Calculated properties

CuHfIr (Cmcm, No. 63)
functional: rev-vdW-DF2
remark: without LO-TO splitting
highest Γ-point phonon frequency: 234 1/cm

Al$_3$As$_3$SSe$_2$Si$_3$ (P31m, No. 157)
functional: rVV10
ΔH$_f$: -0.44 eV/atom

CoFeSiTi (F$\bar{4}$3m, No. 216), (001) biaxial strain, ε = +1.5%
functional: LAK
mean atomic volume: 12.0 Å³ per atom

Cu3Au3As2 (Fmmm)
functional: optB88-vdW
ΔH$_f$: 0.65 eV/atom

ordered BeS$_{0.5}$Se$_{0.5}$ (P$\bar{4}$m2, No. 115), -0.8% [110] uniaxial strain
functional: hybrid DFT (HSE06)
calculated direct gap E$_g$,dir: 3.637 eV

GePdZr (P$\bar{6}$2m, No. 189)
functional: DFT (PBEsol)
remark: without LO-TO splitting
highest Γ-point phonon frequency: 246 1/cm

Ga4NP2As (Cm), +2.4% biaxial strain in the (001) plane
functional: DFT (r2SCAN)
remark: without LO-TO splitting
highest Γ-point phonon frequency: 547 1/cm

Cu$_6$SSe$_3$Tl$_2$ (Cm, No. 8)
functional: PET-OMat-S (machine-learned potential)
ΔH$_f$: -0.20 eV/atom

Pd$_7$V (I4/mmm, No. 139)
functional: hybrid DFT (HSE06)
softest optical mode frequency at q = 0 (negative if unstable): 77.96 1/cm

MgO$_3$Si post-perovskite
functional: DFT (r2SCAN)
B$_0$: 227 GPa
measured: bulk modulus = 248 GPa (post-perovskite, zero-pressure value from equation-of-state fit to high-pressure data, laser-heated diamond anvil cell)

Sb$_2$Ta (P4/nmm, No. 129), lattice parameters set to HfSb$_2$ values
functional: MS1
DOS within ~0.2 eV of E$_F$: 0.569 states/eV per atom

cinnabar-type CdTe
functional: HISS
remark: without LO-TO splitting
highest Γ-point phonon frequency: 166 1/cm
measured: CdTe (F-43m): highest zone-centre phonon = 141 cm⁻¹ (Raman scattering)

CaO$_6$Pb$_2$Ru (R$\bar{3}$, No. 148)
functional: DFT (PBEsol)
mean atomic volume: 13.5 Å³ per atom

CaSe$_2$ (C2/c, No. 15)
functional: DFT (PBEsol)
mean atomic volume: 24.8 Å³ per atom

Mg5OSe4 (I-4m2)
functional: DFT (r2SCAN)
calculated bandgap energy: 3.24 eV

AgCuHgS$_4$Sn (I$\bar{4}$, No. 82)
functional: AM05
remark: doubtful: it includes the strain energy of another functional's geometry
ΔH$_f$: -0.24 eV/atom

AgC2N3 (Pnma), -1% uniaxial strain along [001]
functional: GAM
calculated bandgap energy: 3.80 eV

BrCl$_3$KNa$_2$Tl (Pm, No. 6), (001) biaxial strain, ε = +3%
functional: hybrid DFT (HSE06)
calculated bandgap energy: 4.60 eV

AlTi$_2$Zr$_3$ (P4/mmm, No. 123)
functional: DFT (PBEsol)
remark: doubtful
resistivity ρ at 300 K: 81.2 micro-ohm cm

Ga$_2$InZr (I$\bar{4}$m2, No. 119)
functional: hybrid DFT (HSE06)
elastic stiffness coefficient c$_{13}$: 44.54 GPa
elastic stiffness coefficient c$_{33}$: 186.9 GPa
elastic stiffness coefficient c$_{44}$: 71.83 GPa
ν (Hill average): 0.215
v$_L$ (polycrystal): 5.057 km s⁻¹
S-wave velocity of the polycrystalline material: 3.048 km s⁻¹

MnAl2Pd9 (P-3m1)
functional: BEEF-vdW
DOS within ~0.4 eV of E$_F$: 0.800 states/eV per atom
near-E$_F$ spin polarization: 3.27 %
maximum spin magnetic moment on a single atom: 4.002 μB

F$_2$Mn$_2$OSr$_2$Te$_2$ (I4/mmm, No. 139)
functional: hybrid DFT (HSE06)
mean atomic volume: 20.4 Å³ per atom

Bi$_2$GeS$_4$ (R$\bar{3}$m, No. 166)
functional: r2SCAN+rVV10
ΔH$_f$: -0.41 eV/atom

ordered Ga$_{0.625}$Al$_{0.375}$N (R3m, No. 160)
functional: r2SCAN+rVV10
remark: doubtful: it includes the strain energy of another functional's geometry
ΔH$_f$: -1.06 eV/atom